DFT results

With r2SCAN, we obtain for rhombohedral Ga$_{2}$WN$_{4}$ (#148) a computed E$_{g}$ (direct) of 2.61 eV. With r2SCAN, we obtain for trigonal ScCu$_{3}$Ga$_{2}$ (#164) a magnetic moment per atom of 0.00 Bohr magnetons per atom. With r2SCAN+rVV10, we obtain for monoclinic (NO)(PF$_{6}$) (#9) a computed band gap of 2.90 eV. With r2SCAN, we obtain for tetragonal Cs$_{4}$Cu$_{10}$Au$_{5}$ (#85) (wavelength: 633, thickness: 10) a b* (yellowness/blueness) of 9, a chroma of 12, a solar absorptance of a flat surface of 53 %, a visible light transmission (VLT) at 10 nm film thickness of 59 %, a photon-energy span of the hyperbolic band of 0.76 eV and a polarization-dependent reflectance difference (633 nm) of 50 points. Calculations on ScHf3N4 (R-3m) with r2SCAN yield an enthalpy of formation of -2.01 eV atom⁻¹. Calculations on monoclinic Hg$_{2}$In$_{4}$O$_{2}$S$_{5}$Cl$_{2}$ (#6) with r2SCAN+rVV10 yield a shear modulus of 13 GPa and a Young's modulus E of 34 GPa. With DD-r2SCANH, we obtain for Na2S3 (C2) a smallest vertical gap relative to the band gap E$_{g}$, both from DD-r2SCANH of 0.10 eV. With PBEsol, we obtain for hexagonal WRe$_{2}$N (#187) an enthalpy of formation of -0.22 eV atom⁻¹. With r2SCAN, we obtain for triclinic Ba$_{6}$Ga$_{2}$O$_{3}$N$_{4}$ (#2) a magnetic moment per atom of 0.00 Bohr magnetons per atom. With r2SCAN, we obtain for tetragonal IrAlGe (#99) an average volume per atom of 16.1 Å³ per atom. Calculations on In4ZrTiSe10 (P1) with r2SCAN+rVV10 yield a theoretical density of 5.52 g/cm³, a signed distance to the hull of all other phases (positive above) of 70 meV/atom and a cohesive energy of 3.92 eV atom⁻¹. Calculations on triclinic Mg$_{2}$Ga$_{2}$(CN$_{2}$)$_{5}$ (#1) with r2SCANh yield a computed band gap of 4.19 eV. Calculations on rhombohedral Nb$_{3}$Mo$_{4}$ (#166) (spin-orbit: if heavy) with r2SCAN yield a ρ$_{ph}$(300 K) along the best-conducting direction (r2SCAN, SOC-corrected where applicable) of 4.74 μΩ cm, a ρ$_{max}$/ρ$_{min}$ over directions (r2SCAN, SOC-corrected where applicable) of 1.22, a r2SCAN Ziman electron-phonon resistivity at 77 K, SOC-corrected where applicable of 0.58 μΩ cm, a temperature coefficient of the phonon-limited resistivity at room temperature (r2SCAN, with any spin-orbit correction) of 0.379 % per K, a τ$_{Drude}$ (300 K, r2SCAN, SOC-corrected where applicable) of 20.3 fs and a r²SCAN intraband plasma frequency with spin-orbit coupling correction, if any of 6.92 eV. Calculations on tetragonal K$_{2}$CdSnTe$_{4}$ (#121) with HSE06 yield a computed E$_{g}$ (direct) of 1.63 eV. With HSE06, we obtain for NiAs-type MgTe a computed E$_{g}$ (direct) of 2.73 eV. In experiments on MgTe (F-43m), the band gap is 3.6 eV. With r2SCAN, we obtain for ε-Ag3Sn (Pmmn) an enthalpy of formation of 0.02 eV atom⁻¹. Experimentally, it has a formation enthalpy of -18.76 kJ/mol (298.15 K, solid-state EMF at 327-427 K). With phonons alone in r2SCAN, at 300 K, we obtain for tetragonal Cu$_{6}$Zn$_{6}$Al (#139) an electron mean free path λ at room temperature (r2SCAN) of 17.6 nm. Calculations on tetragonal Cd$_{4}$SeS$_{3}$ (#121) with r2SCAN yield an electron effective mass for density of states calculations of 0.14 m_0, a m*$_{DOS}$,h of 2.34 m_0, a minimum energy separation to the next conduction band for states near the CBM of 2.30 eV, a minimum directional electron effective mass of 0.15 m_0, a m*$_{e}$ along the heaviest axis of 0.15 m_0 and an absolute CBM offset between spin channels of 0.00 eV. With r2SCAN, we obtain for cubic TiB$_{12}$ (#225) an average volume per atom of 7.6 Å³ per atom. With HSE06, we obtain for trigonal Hg$_{2}$Cd(AsF$_{6}$)F (#159) a computed E$_{g}$ (direct) of 2.65 eV and a bandgap calculated with spin–orbit coupling (SOC) of 2.37 eV. Calculations on orthorhombic ZnBe$_{7}$O$_{8}$ (#36) with r2SCAN yield an average volume per atom of 7.4 Å³ per atom. Calculations on monoclinic Mg$_{2}$In$_{4}$Se$_{3}$S$_{5}$ (#8) with r2SCAN+rVV10 yield an enthalpy of formation of -0.99 eV atom⁻¹. Calculations on orthorhombic HfSi (#63) with r2SCAN yield a bulk modulus B of 161 GPa. Calculations on cubic ScNiAs (#216) with r2SCAN yield an enthalpy of formation of -1.08 eV atom⁻¹.